{"formula": "YPtAs", "sg": "P63mc", "xc": "GGA-PBE", "cell volume per atom [Å^3/atom]": 20.5}
{"formula": "La2V2O3Te2", "sg": "I4/mmm", "xc": "r²SCAN", "cell volume per atom [Å^3/atom]": 19.4}
{"formula": "CaCdF4", "sg": "R-3m", "xc": "r²SCAN", "cell volume per atom [Å^3/atom]": 13.2}
{"formula": "KTiPSe5", "sg": "C2/m", "xc": "r²SCAN+rVV10", "cell volume per atom [Å^3/atom]": 27.5}
{"formula": "MgThI5Br", "sg": "P1", "case": "spin-paired calculation", "xc": "r²SCAN+U", "cell volume per atom [Å^3/atom]": 48.0}
{"formula": "U9B2N9", "sg": "Cmmm", "xc": "r²SCAN", "cell volume per atom [Å^3/atom]": 13.9}
{"formula": "ErCuS2", "sg": "Pnma", "experiment": "volume 20.58 Å³/atom (diffraction)", "xc": "r²SCAN", "cell volume per atom [Å^3/atom]": 20.2}
{"formula": "LiMoF4", "sg": "P2/c", "xc": "r²SCAN+U", "cell volume per atom [Å^3/atom]": 11.7}
{"formula": "CsUF4", "sg": "Pnma", "xc": "r²SCAN", "cell volume per atom [Å^3/atom]": 18.0}
{"formula": "Cs5Nb2S4Br9", "sg": "Immm", "xc": "r²SCAN+rVV10", "cell volume per atom [Å^3/atom]": 33.6}
{"formula": "TiMnCo2C", "sg": "P4/mmm", "xc": "r²SCAN", "cell volume per atom [Å^3/atom]": 11.4}
{"formula": "NaCo3O4", "sg": "I-42m", "xc": "r²SCAN+U", "cell volume per atom [Å^3/atom]": 12.4}
{"formula": "CaNiSi", "sg": "P4/nmm", "xc": "r²SCAN", "cell volume per atom [Å^3/atom]": 18.4}
{"formula": "Rh2VSb", "sg": "I4/mmm", "xc": "r²SCAN", "cell volume per atom [Å^3/atom]": 15.2}
{"formula": "Li4Mn2As3", "sg": "C222", "xc": "r²SCAN", "cell volume per atom [Å^3/atom]": 18.0}
{"formula": "ZrNiSi", "sg": "P-62m", "xc": "r²SCAN", "cell volume per atom [Å^3/atom]": 14.9}
{"formula": "Ba2PdMoO6", "sg": "Fm-3m", "xc": "GGA-PBE", "cell volume per atom [Å^3/atom]": 14.3}
{"formula": "SrMg2Sb2", "sg": "P-3m1", "experiment": "volume 29.96 Å³/atom (diffraction)", "xc": "r²SCAN+rVV10", "cell volume per atom [Å^3/atom]": 30.0}
{"formula": "AuCN", "sg": "P6mm", "xc": "rev-vdW-DF2", "cell volume per atom [Å^3/atom]": 17.0}
{"formula": "Na2WTcO6", "sg": "P-1", "xc": "r²SCAN+U", "cell volume per atom [Å^3/atom]": 12.3}
{"formula": "Zr2IBr3", "sg": "Pm", "xc": "r²SCAN+rVV10", "cell volume per atom [Å^3/atom]": 27.6}
{"formula": "Na3AuS2", "sg": "Ibam", "experiment": "Na3AuS2 (R-3c): volume 23.31 Å³/atom (diffraction)", "xc": "r²SCAN", "cell volume per atom [Å^3/atom]": 22.8}
{"formula": "ZnMnCr2O6", "sg": "R3", "xc": "GGA-PBE", "cell volume per atom [Å^3/atom]": 9.9}
{"formula": "PbO", "sg": "P213", "experiment": "PbO (P4/nmm): volume 19.84 Å³/atom (diffraction)", "xc": "r²SCAN+rVV10", "cell volume per atom [Å^3/atom]": 19.0}